GGA-PBEsol predicts that SiGe (Pm, monoclinic) (uniaxially strained by -3% along [001]) (remark: without LO-TO splitting) has a highest zone-center phonon frequency of 481 cm-1. In the lab, Si0.5Ge0.5 (diamond-type random alloy, Fd-3m) shows a highest zone-centre phonon of 490 cm⁻¹ (film, 300 K, Raman scattering).
GFN1-xTB (tight binding) gives Ni$_4$GeSi$_3$ (Pm, monoclinic) (-1.6% (001) biaxial strain) (remark: doubtful: it relaxed to a cell whose proportions differ from the given one's by over 8%) an energy relative to the unstrained cell of 3.288 meV/atom and a mean in-plane stress, positive in tension of -2.158 GPa.
DFT-LDA predicts that MoTiN$_2$ (P4/mmm, tetragonal) has a density of states within about 0.2 eV of the Fermi level of 0.553 states/eV per atom and a mean Fermi velocity of 5.750 10⁵ m/s.
GGA-PBE gives V$_2$SiGe (Pmmm, orthorhombic) a volume of 14 Å³/atom.
HSE06@PBE predicts that a freestanding sheet of SnZrS$_4$ has a theoretical smallest direct gap of 1.867 eV.
HSE06@PBE gives a sheet of BiSbSTe2 (remark: doubtful) an electron affinity of 4.1 eV.
GGA-PBEsol gives HfNbTi$_2$Si$_4$ (Pmmm, orthorhombic) a lattice constant a of 3.625 Å, a lattice constant b of 4.420 Å, a lattice constant c of 7.588 Å, a density of 6.549 g/cm³, a mean distance to the nearest neighbour of 2.611 Å and a shortest distance from Hf to its first shell of neighbours of 2.676 Å.
GGA-PBE gives PbSi3C2Ge2 (P3m1) (remark: doubtful: it includes the strain energy of another functional's geometry) a formation energy of 0.2 eV/atom.
r²SCAN gives ZrGeO4 (I-4m2) (+1.5% biaxial strain in the (110) plane) an energy relative to the unstrained cell of 4.099 meV/atom and a mean in-plane stress, positive in tension of 3.518 GPa.
GGA-PBE gives BaSrScTaO$_6$ (P4$_2$/mmc, tetragonal) a mean electron effective mass of 0.55 m_e.
rev-vdW-DF2 predicts that GeSe2 (P-3m1) has a density of 5.562 g/cm³, a mean distance to the nearest neighbour of 2.590 Å, a lattice constant a of 3.622 Å, a lattice constant c of 6.058 Å and a mean distance from the Ge site to its 6 nearest neighbours of 2.590 Å. When GeSe2 (orthorhombic) is measured, the density is 4.345 g/cm³.
r²SCAN gives a sheet of Bi3SbTe6 (+2% uniaxial strain along a shortest lattice vector, other dimensions held) (remark: doubtful) an electron affinity of 4.6 eV.
PBE+D3(BJ) predicts that LiAsBr4 (R-3m) has a volume of 24 Å³/atom.
GGA-PBE gives VNiP (F$\bar{4}$3m, cubic) a net magnetic moment of 0.6 μB/atom.
DFT-LDA gives rutile VO$_2$ (P4$_2$/mnm, tetragonal) (uniaxially strained by -2% along [001]) a net magnetic moment of 0.0 μB/atom.
DFT-LDA gives LiZnF$_3$ (Pnma, orthorhombic) a lowest optical phonon at the zone centre (negative if imaginary) of -83.60 cm⁻¹.
GGA-PBE gives cubic PbTiO3 (Pm-3m) (started as Pm-3m) a volume of 13 Å³/atom. Experiment gives PbTiO3 (P4mm) a volume of 12.62 Å³/atom (298 K, diffraction).
r²SCAN predicts that Ge$_8$SSe$_4$Te$_3$ (Pm, monoclinic) (uniaxially strained by +4.5% along [010], zero transverse strain) has a hole mass (harmonic mean over directions) of 0.361 m_e.
WC predicts that SnCu$_3$O$_4$ (P2/m, monoclinic) (at 1.5 gigapascals) has a volume of 12 Å³/atom.
MACE-MPA-0 (machine-learned potential) gives rhombohedral BiFeO3 (R3c) (remark: not the ground state) a volume of 13 Å³/atom. In the lab, BiFeO3 (R3c) shows a volume of 12.36 Å³/atom (296 K, diffraction).
PET-OMat-S (machine-learned potential) gives TiAl (P$\bar{6}$m2, hexagonal) a volume of 17 Å³/atom.
GGA-PBEsol predicts that costibite CoSbS (Pmn21) (-3% biaxial strain in the (100) plane) has a lattice constant a of 3.667 Å, a lattice constant b of 4.644 Å, a lattice constant c of 5.582 Å, a density of 7.434 g/cm³, a mean distance to the nearest neighbour of 2.262 Å and a shortest distance from Sb to its first shell of neighbours of 2.406 Å. When CoSbS (Pmn21) is measured, a = 3.608, b = 4.873, c = 5.852 Å (diffraction, on the paper's own axes). When unstrained CoSbS (costibite, Pmn21) is measured, the density is 6.89 g/cm³ (calculated from X-ray cell).
DFT-LDA predicts that LaYAl$_2$O$_6$ (I$\bar{4}$2m, tetragonal) (uniaxially strained by +2.4% along [110], zero transverse strain) has a theoretical band gap of 3.5 eV.
HSE gives Si$_2$C$_3$ (I$\bar{4}$m2, tetragonal) (uniaxially strained by -1.2% along [001]) a theoretical smallest direct gap of 2.500 eV.